DFT results

We ran PBE on PbAl2ZrO6 (space group R32) and found that its cell volume per atom is 10.8 Å³/atom.

When TaNbCo3Cu3 (space group P-6m2) (+1.2% biaxial strain in the (11-20) plane) is calculated with r2SCAN, the cell volume per atom is 12.5 Å³/atom.

When gallium antimonide (GaSb) (space group Pa-3) is calculated with PBEsol, the cell volume per atom is 26.0 Å³/atom.

When germanium carbide (GeC) (space group Cm) is calculated with r2SCAN, the cell volume per atom is 12.0 Å³/atom.

When HfCoNiSi2 (space group I-4m2) (-1.6% biaxial strain parallel to (001)) is calculated with PBEsol, the cell volume per atom is 12.9 Å³/atom.

We ran PET-OMat-S (machine-learned potential) on Mg3Cd3Zn2S8 (space group C2/m) (at a pressure of 3 GPa) and found that its cell volume per atom is 18.0 Å³/atom.

We ran PBE on Li3SrAlTe4 (space group P-43m) and found that its cell volume per atom is 31.8 Å³/atom.

When B1 lead sulfide is calculated with optB88-vdW, the cell volume per atom is 26.8 Å³/atom. Experiment gives PbS (Fm-3m) a volume of 25.86 Å³/atom (120 K, diffraction).

We ran r2SCAN on Hf2SnSiO8 (space group I-4m2) (+1.5% biaxial strain in the (100) plane) and found that its cell volume per atom is 12.1 Å³/atom.

When TaWS4 (space group P-6m2) is calculated with PBE+D3(BJ), the cell volume per atom is 18.1 Å³/atom.

We ran CHGNet 0.3.0+D3(BJ) (machine-learned potential) on ZnTa2O6 (space group C2/m) (at 15 GPa) and found that its cell volume per atom is 10.9 Å³/atom. Experiment gives ZnTa2O6 (Pbcn) at ambient pressure a volume of 11.32 Å³/atom (diffraction).

We ran rigid-ion Morse (force field) on Ba2SnTiO6 (space group P4/mmm) (+1.6% biaxial strain parallel to (001)) and found that its cell volume per atom is 13.7 Å³/atom.

We ran LDA on ordered W0.5Mo0.5O3 (space group P4mm) (at a pressure of 4.5 GPa) and found that its cell volume per atom is 13.3 Å³/atom.

When cadmium zirconate (CdZrO3) (space group R3c) (uniaxially strained by +3% along [1-100]) is calculated with MACE-MPA-0 (machine-learned potential), the cell volume per atom is 13.6 Å³/atom.

We ran SevenNet-l3i5 (machine-learned potential) on Pt3NiSi4 (space group Pmc21) (-1.5% biaxial strain parallel to (001)) and found that its cell volume per atom is 14.4 Å³/atom.

When Ba3Ti2SnO9 (space group Cm) is calculated with MACE-MPA-0 (machine-learned potential), the cell volume per atom is 13.6 Å³/atom.

When GdPtHg (space group Pnma) is calculated with PBE+U, the cell volume per atom is 22.6 Å³/atom.

When Cu3SbS4 (space group I-43m) is calculated with AM05, the cell volume per atom is 16.8 Å³/atom. When Cu3SbS4 (I-42m) is measured, the volume is 19.49 Å³/atom (diffraction).

We ran SevenNet-0+D3(BJ) (machine-learned potential) on YSi2NbO8 (space group I-4) (+1.5% biaxial strain parallel to (100)) and found that its cell volume per atom is 10.3 Å³/atom.

We ran PBE+D3(BJ) on HfNbSe4 (space group P2/m) (at a pressure of 4 GPa) and found that its cell volume per atom is 20.6 Å³/atom.

We ran RPBE on Sr4CuCoN4 (space group C2/m) (+0.5% biaxial strain parallel to (001)) and found that its cell volume per atom is 19.3 Å³/atom.

When vacancy-ordered double perovskite cesium tin(IV) iodide is calculated with PBE+D3(BJ), the cell volume per atom is 44.5 Å³/atom. Experiment gives Cs2SnI6 (Fm-3m) a volume of 43.67 Å³/atom (293 K, diffraction).

We ran CHGNet 0.3.0 (machine-learned potential) on TaW3Mo2 (space group Cm) (uniaxially strained by -2% along [010]) and found that its cell volume per atom is 16.3 Å³/atom.

We ran PBEsol on CuPt-ordered Ga2PAs (space group R3m) (-1.5% biaxial strain in the (11-20) plane) and found that its cell volume per atom is 20.9 Å³/atom.